chalcopyrite LiInTe2 (No. 122) was studied in HSEsol, where its energy of formation equals -0.7 eV per atom. Within r2SCAN meta-GGA, TiFe (Pm-3m) is found to have an energy of formation of -0.2 eV per atom. Experimentally, it has a formation enthalpy of -45 kJ/mol (298 K, solution calorimetry in liquid Al). Within r2SCAN0, goslarite (ZnSO4·7H2O) is found to have an energy of formation of -1.2 eV per atom. In the lab, it shows a formation enthalpy of -3078.5 kJ/mol for ZnSO4(H2O)7 (goslarite, 298 K). Within RPBE, pyrochlore Nd2Zr2O7 is found to have an energy of formation of -3.3 eV per atom. Experimentally, it has a formation enthalpy of -3.8131 eV/atom (298 K). Within r2SCAN meta-GGA, tetragonal MgH2 is found to have an energy of formation of -0.3 eV per atom. In experiments on it, the formation enthalpy is -74 kJ/mol (298 K). Within rev-vdW-DF2, wüstite (FeO) is found to have an energy of formation of -1.0 eV per atom. As measured, FeO (Fm-3m) has a formation enthalpy of -272 kJ/mol. spinel CoCr2O4 (No. 227) was studied in r2SCAN meta-GGA, where its energy of formation equals -2.1 eV per atom. As measured, CoCr2O4 (Fd-3m) has a formation enthalpy of -1430 kJ/mol, or -2.12 eV/atom (298 K, thermochemical tables). Within r2SCAN+rVV10, V5Ge3 (No. 140) is found to have an energy of formation of -0.4 eV per atom. As measured, V5Ge3 (I4/mcm) has a formation enthalpy of -331.8 kJ/mol (tetragonal, 298 K). Within r2SCANh, m-Li2ZrO3 is found to have an energy of formation of -3.0 eV per atom. When Li2ZrO3 (C2/c) is measured, the formation enthalpy is -1762.3 kJ/mol (298 K). Within B3LYP, Al2Mo3O12 (P21/c) is found to have an energy of formation of -2.5 eV per atom. TlPbI3 (Cmcm) was studied in B3LYP, where its energy of formation equals -0.8 eV per atom. Within DFT (PBEsol), 1T-GeI2 is found to have an energy of formation of -0.3 eV per atom. In the lab, it shows a formation enthalpy of -88.002 kJ/mol (298 K). Within DFT (PBEsol), monoclinic NaSbS2 is found to have an energy of formation of -0.7 eV per atom. Within HSE06 hybrid DFT, LuAg2 (I4/mmm) is found to have an energy of formation of -0.3 eV per atom. KSb5S8 (No. 7) was studied in RPBE (remark: it relaxed far from the starting structure), where its energy of formation equals -0.4 eV per atom. Within PET-OMat (a learned potential that was trained on PBE), at its own relaxed structure and not DFT's, Heusler Ru2HfSn (Fm-3m) is found to have an energy of formation of -0.6 eV per atom. B2 ScRu (Pm-3m) was studied in r2SCAN meta-GGA, where its energy of formation equals -0.6 eV per atom. As measured, it has a formation enthalpy of -89 kJ/mol, or -0.4612 eV/atom (powder, direct synthesis calorimetry). Within r2SCAN meta-GGA, cotunnite (PbCl2) (Pnma) is found to have an energy of formation of -1.4 eV per atom. In the lab, it shows a formation enthalpy of -359 kJ/mol (orthorhombic). 1T-VSe2 (No. 164) was studied in HSEsol, where its energy of formation equals -0.9 eV per atom. Within r2SCANh, γ-Si3N4 (No. 227) is found to have an energy of formation of -1.1 eV per atom. When it is measured, the formation enthalpy is -776 kJ/mol (powder, oxide melt drop solution calorimetry). Gd4GaSbS9 (No. 41) was studied in vdW-DF2, where its energy of formation equals -1.7 eV per atom. Within MS2, YGa (No. 63) is found to have an energy of formation of -0.7 eV per atom. Experimentally, YGa (Cmcm) has a formation enthalpy of -0.74 eV/atom (powder, high-temperature direct synthesis calorimetry). Within DFT (PBE), ZrSnS3 (No. 62) is found to have an energy of formation of -1.1 eV per atom. orthorhombic KCN (No. 59) was studied in revPBE, where its energy of formation equals -0.3 eV per atom. Experiment gives KCN (Fm-3m) a formation enthalpy of -113 kJ/mol (298 K).